Computed values

WTa<sub>3</sub>ZrC<sub>5</sub> (Cm), +0.75% biaxial strain in the (010) plane
functional: PBEsol
density of states N(E) averaged over approximately E<sub>F</sub> ± 0.2 eV: 0.327 states/eV per atom
energy relative to the unstrained structure: 2.455 meV per atom
mean biaxial stress (tension positive): 4.741 GPa

Ru3NiGeSi3 (Pm)
functional: SevenNet-l3i5 (machine-learned potential)
bulk modulus K: 191 GPa

Ni20B6Sn3 (Fm-3m)
functional: r²SCAN
a: 10.59 angstrom
density ρ: 8.933 g/cm3
mean nearest-neighbour distance: 2.137 angstrom
min. Ni–1NN distance: 2.071 angstrom
distance from Ni to its farthest first-shell neighbor: 2.121 angstrom
experiment: a = 10.598 Å (diffraction)

Y<sub>4</sub>As<sub>3</sub>F<sub>3</sub> (P2/m)
functional: SevenNet-0 (machine-learned potential)
remark: without LO-TO splitting
top zone-centre optical mode: 421 cm^-1

Ge3Si (C2/m), +3% uniaxial strain along [001], other dimensions held
functional: MACE-MPA-0 (machine-learned potential)
energy relative to the unstrained structure: 8.414 meV per atom
longitudinal stress in uniaxial tension (+) or compression (−): 3.851 GPa

NbTaO<sub>5</sub> (P2/m), +1.2% biaxial strain in the (001) plane
functional: PBEsol
energy relative to the unstrained structure: 0.429 meV per atom
mean biaxial stress (tension positive): 0.642 GPa

ordered Hf<sub>0.5</sub>Zr<sub>0.5</sub>O<sub>2</sub> (Cmmm), at 12 GPa
functional: LDA
calculated minimum direct band gap: 3.837 eV

BiSb<sub>3</sub>Te<sub>6</sub>, freestanding sheet
functional: PBE0@PBE
conduction band minimum below the vacuum level: 3.98 eV

Pt<sub>3</sub>IrSi<sub>4</sub> (Pm)
functional: PBE
density of states N(E) averaged over approximately E<sub>F</sub> ± 0.2 eV: 0.243 states/eV per atom

WTaTiSi<sub>6</sub> (P2)
functional: LDA
formation energy from the elements: -0.56 eV/atom

ordered In<sub>2</sub>S<sub>1.5</sub>Se<sub>1.5</sub> (R32), -3.6% biaxial strain in the (10-10) plane, other dimensions held
functional: r²SCAN
energy relative to the unstrained structure: 34.22 meV per atom
mean biaxial stress (tension positive): -6.865 GPa

TiSSe (P3m1)
functional: PBE+D3(BJ)
density of states N(E) averaged over approximately E<sub>F</sub> ± 0.2 eV: 0.253 states/eV per atom
average band velocity magnitude at E<sub>F</sub>: 3.678 10⁵ m/s
Hill shear modulus: 31.05 GPa
VRH Young's modulus: 74.85 GPa
stiffness matrix element C11: 125.4 GPa
stiffness matrix element C12: 26.45 GPa

PbSeO<sub>3</sub>, freestanding sheet, -1.5% biaxial strain in its plane
functional: r2SCAN+SOC
remark: doubtful
conduction-band effective mass: 2.19 m_0

PtGe (Pnma), on the lattice of NiGe
functional: TPSS
density of states N(E) averaged over approximately E<sub>F</sub> ± 0.2 eV: 0.200 states/eV per atom

alpha-CsCl (Pm-3m), +0.5% biaxial strain in the (001) plane
functional: PBE
calculated energy band gap: 4.95 eV
experiment: unstrained CsCl (Pm-3m): band gap 8.3 eV

MnSiO<sub>3</sub> (R3c), at 2.5 GPa
functional: PBEsol
calculated energy band gap: 2.28 eV